{"compound": "AuSn2", "space_group": "Pbca", "method": "PBE", "cell volume per atom [Å^3/atom]": 25.5, "experimental value": "volume 23.72 Å³/atom (diffraction)"}
{"compound": "CoPtGeSi", "space_group": "P21", "system": "+2.4% uniaxial strain along [100]", "method": "PBE", "longest Pt bond length in the first coordination shell [angstrom]": 2.955, "mean strain normal to the load axis [%]": -1.088}
{"compound": "zirconium tetrachloride (ZrCl₄)", "space_group": "C2/c, #15", "method": "PBE+D3(BJ)", "remark": "without LO-TO splitting", "maximum zone-center phonon frequency (no LO-TO splitting) [cm-1]": 390}
{"compound": "Ga4Te2SeS", "space_group": "P3m1", "method": "LDA", "calculated VBM–CBM gap [eV]": 0.19}
{"compound": "AgBr", "space_group": "Fm-3m", "method": "PBE+rVV10L", "calculated min. direct gap [eV]": 2.484, "experimental value": "AgBr (phase not stated): smallest direct gap 4.44 eV (4.2 K, exciton peak plus binding energy, optical absorption)"}
{"compound": "AlIr₂Mg", "space_group": "Fm3̄m, #225", "system": "on the lattice of MgIr2Si", "method": "MS2", "density of electronic states g(E) within roughly 0.2 eV on either side of the Fermi level [states/eV per atom]": 0.281, "avg. Fermi velocity vF [10⁵ m/s]": 9.352}
{"compound": "ZrSiGe₂", "space_group": "R3m, #160", "method": "PBEsol", "avg. Fermi velocity vF [10⁵ m/s]": 2.030}
{"compound": "CuNi", "space_group": "Pm3̄m, #221", "system": "on the lattice of NiAl", "method": "PET-OMat-S (machine-learned potential)", "remark": "without LO-TO splitting", "maximum zone-center phonon frequency (no LO-TO splitting) [cm-1]": 232}
{"compound": "AlInSc₂N₄", "space_group": "C2/m, #12", "method": "PBE", "remark": "doubtful", "electron band mass [m0]": 0.64}
{"compound": "Sr2HfSnN4", "space_group": "C2/m", "method": "PBEsol", "mass density [g/cm3]": 7.702, "nearest-neighbor distance averaged over all atoms [angstrom]": 2.327, "a-axis length [angstrom]": 11.78, "lattice parameter b [angstrom]": 3.330, "unit-cell parameter c [angstrom]": 5.875, "interaxial angle β in the conventional cell [deg]": 98.68}
{"compound": "TiZrSn₂O₆", "space_group": "Amm2, #38", "system": "+0.75% biaxial strain in the (001) plane", "method": "r²SCAN", "longest Sn bond length in the first coordination shell [angstrom]": 2.576, "lattice strain Δd/d0 of the (001) planes [%]": -0.763}
{"compound": "Mo2Re2S7Se", "space_group": "P3m1", "method": "PBE+D3(BJ)", "cell volume per atom [Å^3/atom]": 17.3}